Simulation summary

Mg2FeH6 (Fm-3m); r2SCAN shifted to the HSE06 gap; onset of direct absorption at 10 per μm: 5.47 eV; direct absorption at 589 nm: 0.00 per μm; efficiency of an ideal solar cell 0.5 μm thick by direct absorption: 0.0 %
CaMgSi (P21/m); DFT-r2SCAN; bulk modulus: 53 GPa
Ta2Rh2Au (P4/mbm); DFT-r2SCAN; reflectance (450 nm): 50 %; reflectance (550 nm): 50 %; reflectance (633 nm): 48 %; reflectance (650 nm): 49 %
YPSe2S2 (P-1); r2SCAN+rVV10; elastic constant (C45): 0.5 GPa; elastic constant (C46): -2.9 GPa; elastic constant (C56): 1.9 GPa
Sr2IrPtIn4 (Amm2); DFT-r2SCAN; colour CIELAB (L*): 74; colour CIELAB (a*): 5; colour CIELAB (b*): -1; colour CIELAB (C*): 5
RbKVCl6 (C2); r2SCAN+U+rVV10; Curie Weiss temperature: 0.70 K
Gd2Mo2O7 (I41/a); r2SCAN+U; mean Bader charge (Gd): 2.19 e; mean Bader charge (Mo): 2.37 e; mean Bader charge (O): -1.30 e
SrCoNi2 (R-3m); DFT-r2SCAN; colour CIELAB (L*): 76; colour CIELAB (a*): 0.00; colour CIELAB (b*): 0.00; colour CIELAB (C*): 1
Ir2ZnSn2 (P-3m1); DFT-r2SCAN; elastic constant (C11): 222 GPa; elastic constant (C12): 128 GPa; elastic constant (C13): 115 GPa; elastic constant (C33): 278 GPa; elastic constant (C44): 65.5 GPa; elastic constant (C14): -8.9 GPa
Cu3RuS4 (I-42m); DFT-r2SCAN; interband ε2 (3 eV): 3.7; interband ε2 (5 eV): 2.2
Sr2Pt4Ga3Bi (P-4m2); DFT-r2SCAN; interband ε2 (3 eV): 7.5; interband ε2 (5 eV): 6.6
LaRhPF (P4/nmm); DFT-r2SCAN; reflectance (450 nm): 47 %; reflectance (550 nm): 40 %; reflectance (633 nm): 46 %; reflectance (650 nm): 47 %
Ba3SiS5 (I4/mcm); r2SCAN+rVV10; gap slope with pressure: -48.9 meV/GPa; calculated gap slope with log volume: 2.23 eV; calculated least direct gap slope with log volume: 2.23 eV; hydrostatic bulk modulus: 45.7 GPa
CsAgSb2Cl8 (P-1); r2SCAN+rVV10; calculated band gap: 2.22 eV
Ho4GaSbS9 (Aea2); DFT-r2SCAN; volume: 21.7 Å³ per atom; vs experimental value: volume = 21.48 Å³/atom (293 K, diffraction)
RhPt2Ge4 (R-3m); DFT-r2SCAN; width of hyperbolic range: 0.00 eV; mean interband ε2 from 800 to 2500 nm: 33
Mg14ZnNiO16 (P4/mmm); DFT-HSE06; calculated band gap: 5.65 eV
Ti4Mn3Co (Pmmm); DFT-r2SCAN; reflectance (450 nm): 47 %; reflectance (550 nm): 48 %; reflectance (633 nm): 50 %; reflectance (650 nm): 50 %
Cs2TlAsF6 (Fm-3m); DFT-r2SCAN; calculated least direct gap with spin-orbit coupling: 2.24 eV
ScZrAs2 (R-3m); DFT-r2SCAN; formation energy: -1.45 eV per atom
CsBiBe2Br8 (R-3); DFT-HSE06; calculated band gap: 3.72 eV
LaRh3Si7 (R-3c); DFT-r2SCAN; volume: 15.6 Å³ per atom
La3Pd2Sb4 (C2/m); r2SCAN+rVV10; absorption of a small sphere in water (400 to 700 nm): 16 μm²/μm³; absorption of a small sphere in water (700 to 1350 nm): 6.2 μm²/μm³
C4H4CuN4O6 (Pmna); r2SCAN+rVV10; electron mass (along c): 28 m_e
BaPbSn2Se4 (P2/m); r2SCAN+rVV10; electron density of states mass: 0.28 m_e; effective density of conduction states at 300 K: 3.6e+18 per cm³; distance to the next conduction band: 0.24 eV; hole mass: 0.13 m_e; hole density of states mass: 0.17 m_e; effective density of valence states at 300 K: 1.8e+18 per cm³
Sc4CBr4Cl (C2/m); r2SCAN+rVV10; absorption of a small sphere in water (400 to 700 nm): 16 μm²/μm³; absorption of a small sphere in water (700 to 1350 nm): 10 μm²/μm³
CrMnRh2 (Cmmm); DFT-r2SCAN; volume: 13.6 Å³ per atom
Ca3CdBr8 (R-3m); r2SCAN+rVV10; electrons per atom (filled shells, Cd 4d): 10; band centre from the valence band top (filled shells, Cd 4d): -6.95 eV; electrons per atom (filled shells, Br 4p): 5.7; band centre from the valence band top (filled shells, Br 4p): -1.31 eV
La2Mg5Ag3 (Cmc21); DFT-r2SCAN; electrons outside the atoms per formula unit: 0.13
Rb2SrMnF6 (Fm-3m); r2SCAN+U; electron effective mass: 0.50 electron masses
MnCo6Al5 (Cmmm); DFT-r2SCAN; resistivity times mean free path along worst axis: 45.9 ×10⁻¹⁶ Ω m²
Y3HfRh4 (P4/mmm); DFT-r2SCAN; calculated band gap: 0.00 eV